DFT results

Task: estimate the GLLB-SC result for rhombohedral GaAlO₃ (space group R3̄).
Answer: electron effective mass 0.38 m_e

Task: estimate the DFT (PBEsol) result for tetragonal TlRbO (space group P4/nmm).
Answer: volume 30.9 Å³/atom

Q: What does GW (G0W0 from PBE) give for zinc-blende CuCl (space group F4̄3m)?
A: The calculated band gap is 1.69 eV.
In experiments on it, the band gap is 3.5 eV (direct, approximate).

Task: estimate the WC result for cubic double perovskite OsCaBa₂O₆ (-0.5% (111) biaxial strain) (remark: not the ground state).
Answer: calculated band gap 0.00 eV

Task: estimate the rev-vdW-DF2 result for trigonal MoTiCN (space group P3m1).
Answer: volume 10.3 Å³/atom

Task: estimate the r2SCAN meta-GGA result for Ga2Al2As3Sb (space group Pm).
Answer: volume 24.3 Å³/atom

Task: estimate the revPBE result for hexagonal NbTa₂N₃ (space group P6̄) (+1% (0001) biaxial strain).
Answer: density of states within about 0.2 eV of the Fermi level 0.105 states/eV per atom

Task: estimate the DFT (PBE) result for SrCaRu2O6 (space group I-42m).
Answer: density of states within about 0.2 eV of the Fermi level 0.461 states/eV per atom, spin polarisation near the Fermi level -45.56 % and largest spin moment on one atom 1.333 μB

Task: estimate the PBEsol+D3(BJ)-ATM result for WMoS2Se2 (space group P-6m2) (-1% biaxial strain in the (0001) plane).
Answer: energy relative to the unstrained cell 3.180 meV/atom and mean in-plane stress, positive in tension -2.926 GPa

Task: estimate the HSE06@PBE result for rhombohedral AlBAs₂ (space group R3m) (+1.2% [11̄00] uniaxial strain).
Answer: calculated smallest direct gap 1.087 eV

Task: estimate the PET-OMat-S (machine-learned potential) result for orthorhombic Cr₃NbC₄ (space group Pmmm).
Answer: lowest optical phonon at the zone centre (negative if imaginary) -78.89 cm⁻¹

Q: What does rev-vdW-DF2 give for hexagonal ScBN₂ (space group P6̄m2)?
A: The volume is 14.2 Å³/atom.

Q: What does HSE06@PBE give for tetragonal ZnCs₃Br₅ (space group I4/mcm) (-4.5% biaxial strain in (001), no Poisson relaxation)?
A: The calculated smallest direct gap is 5.048 eV.

Task: estimate the r2SCAN meta-GGA result for HgAl5 (space group P-6m2).
Answer: density of states within about 0.2 eV of the Fermi level 0.388 states/eV per atom

Task: estimate the PBEsol+SOC result for fluorite-type LuH₂ (space group Fm3̄m).
Answer: volume 10.2 Å³/atom
As measured, it has a volume of 10.62 Å³/atom (diffraction).

Task: estimate the PET-OMat-S (machine-learned potential) result for orthorhombic Co₃Ir (space group Cmc2₁) (+1.6% biaxial strain in (001), no Poisson relaxation).
Answer: energy relative to the unstrained cell 7.950 meV/atom and mean in-plane stress, positive in tension 6.575 GPa

Q: What does MACE-MPA-0 (machine-learned potential) give for Co2CuNi (space group Cmmm)?
A: The formation energy is 0.10 eV/atom.

Task: estimate the DFT (PBE) result for orthorhombic Ru₂SrPbO₆ (space group Imm2) (remark: doubtful: it includes the strain energy of another functional's geometry).
Answer: formation energy -1.35 eV/atom

Task: estimate the DFT-LDA result for monoclinic PtZrS₄ (space group P2/m) (-1.5% [010] uniaxial strain) (remark: doubtful).
Answer: hole mass (harmonic mean over directions) 0.513 m_e

Task: estimate the DFT (PBEsol) result for cubic Ti₂LaKO₆ (space group Fm3̄m).
Answer: shear modulus (Hill average) 113.3 GPa, Young's modulus (Hill average) 284.3 GPa, elastic constant C11 357.0 GPa, elastic constant C12 111.2 GPa and elastic constant C44 107.3 GPa

Q: What does DFT (PBE) give for trigonal AlInSb₂ (space group P3m1) (-1.2% (0001) biaxial strain)?
A: The lattice constant a is 4.477 Å, the lattice constant c is 7.509 Å, the density is 4.908 g/cm³, the mean distance to the nearest neighbour is 2.731 Å, the shortest distance from Al to its first shell of neighbours is 2.699 Å and the longest distance from Al to its first shell of neighbours is 2.724 Å.

Task: estimate the DFT (PBE) result for hexagonal Au₂InSb (space group P6̄m2) (lattice parameters set to InCu₂Sb values).
Answer: mean distance to the nearest neighbour 2.638 Å and mean distance from the Au site to its 8 nearest neighbours 2.689 Å

Q: What does DFT-LDA give for rhombohedral HgMgSe₂ (space group R3m) (-1% (101̄0) biaxial strain)?
A: The lattice constant c is 20.28 Å, the density is 5.995 g/cm³, the mean distance to the nearest neighbour is 2.563 Å, the shortest distance from Hg to its first shell of neighbours is 2.617 Å, the longest distance from Hg to its first shell of neighbours is 2.629 Å and the strain normal to the (10-10) plane is 1.117 %.

Q: What does SevenNet-0 (machine-learned potential) give for trigonal NiCo₂Fe₃ (space group P3̄m1)?
A: The formation energy is -0.03 eV/atom.

Task: estimate the GLLB-SC result for BiGaO3 (space group R3c) (-2.25% biaxial strain in the (0001) plane, other dimensions held).
Answer: calculated band gap 5.24 eV

Q: What does DFT (PBE) give for monoclinic Ni₅Ba₂Ge₄ (space group C2/m)?
A: The lattice constant a is 12.55 Å, the lattice constant b is 4.070 Å, the lattice constant c is 9.482 Å and the β of the conventional cell is 118.4 °.
In experiments on it, a = 12.523, b = 4.056, c = 9.503 Å (on the paper's own axes).

Q: What does HSEsol give for In3GaO6 (space group R3)?
A: The calculated smallest direct gap is 2.965 eV.

Task: estimate the DFT (PBE) result for wurtzite BeO (space group P6₃mc).
Answer: calculated smallest direct gap 7.674 eV
Experiment gives it a band gap of 10.6 eV.

Q: What does DFT (PBEsol) give for rhombohedral Ge₇SeTe₆ (space group R3)?
A: The bulk modulus is 41 GPa.

Q: What does SevenNet-0 (machine-learned potential) give for Hg2PBr (space group R3m) (remark: doubtful: it includes the strain energy of another functional's geometry)?
A: The formation energy is -0.14 eV/atom.

Task: estimate the DFT (PBE) result for hexagonal CuMgO₂ (space group P6̄m2).
Answer: formation energy -1.59 eV/atom

Q: What does r2SCAN meta-GGA give for orthorhombic In₂TeS (space group Ima2)?
A: The calculated band gap is 0.18 eV.